| Formula | Symmetry | Case | Method | Remark | Mean atomic volume [A^3/atom] | observed |
|---|---|---|---|---|---|---|
| CoPdSi₂ (cobalt palladium silicide) | #4 | -3% uniaxial strain along [010] | PET-OMat-S (machine-learned potential) | - | 12.5 | - |
| HfNb₄C₂N₃ | #160 | at 8 GPa | TPSS | - | 11.1 | - |
| VCoSi (vanadium cobalt silicide) | #216 | +2% biaxial strain in the (001) plane | r2SCAN | - | 13.3 | unstrained VCoSi (Pnma): volume = 12.23 Å³/atom (293 K, diffraction) |
| Mo | Im-3m | - | PBEsol | - | 15.3 | volume = 15.59 Å³/atom (diffraction) |
| Na₂MnF₄ (sodium manganese fluoride) | #139 | - | PET-OMat-S (machine-learned potential) | - | 15.1 | - |
| cubic GaSb | - | -1.5% biaxial strain in the (111) plane | CHGNet 0.3.0+D3(BJ) (machine-learned potential) | - | 28.1 | - |
| Mn₂PBr | #8 | +1% uniaxial strain along [100] | PET-OMat-S (machine-learned potential) | doubtful: it relaxed to a cell whose proportions differ from the given one's by over 8% | 18.0 | - |
| CdSnSeTe | #46 | - | LDA | - | 26.4 | - |
| Co-Cu compound CoCu₅ | #123 | - | r2SCAN | - | 11.4 | - |
| Sn2SSe | Pmn21 | +3% biaxial strain in the (010) plane | rev-vdW-DF2 | - | 27.2 | - |
| ZrTe₂ (zirconium telluride) | #164 | - | vdW-DF | - | 34.0 | - |
| TiNbGe4 | F222 | - | revPBE | - | 16.9 | - |
| Tl₂CsScF₆ (thallium cesium scandium fluoride) | #87 | - | LDA | - | 18.7 | - |
| GeSi₂N₄ | #6 | +1% uniaxial strain along [010] | PBE | - | 11.3 | - |
| SrCaHf₂O₆ (strontium calcium hafnium oxide) | #25 | - | SevenNet-0 (machine-learned potential) | - | 14.1 | - |
| In3AsSb2 | Imm2 | at 1 GPa | PBEsol | - | 31.8 | - |
| Mg₂SnGeO₆ | #146 | +1.6% uniaxial strain along [1-100] | PBEsol | - | 10.6 | - |
| Ca₂NiIn₂O₆ (calcium nickel indium oxide) | #139 | - | PBE+U | - | 13.5 | - |
| NbWS₂Se₂ | #8 | - | PBE+D3(BJ) | - | 19.0 | - |
| PbCdSeTe | #160 | - | r2SCAN | - | 28.6 | - |
| Cr₃Mn₃O₈ (chromium manganese oxide) | #2 | - | PBE+U | - | 11.4 | - |
| V2GaN | P63/mmc | -1% uniaxial strain along [0001] | PBE | - | 11.8 | - |
| Co-Ni-In compound CoNiIn | #156 | +1% biaxial strain in the (0001) plane | SevenNet-l3i5 (machine-learned potential) | - | 14.2 | - |
| TiTaO₄ (titanium tantalum oxide) | #65 | -1% biaxial strain in the (100) plane | SevenNet-0 (machine-learned potential) | - | 11.3 | - |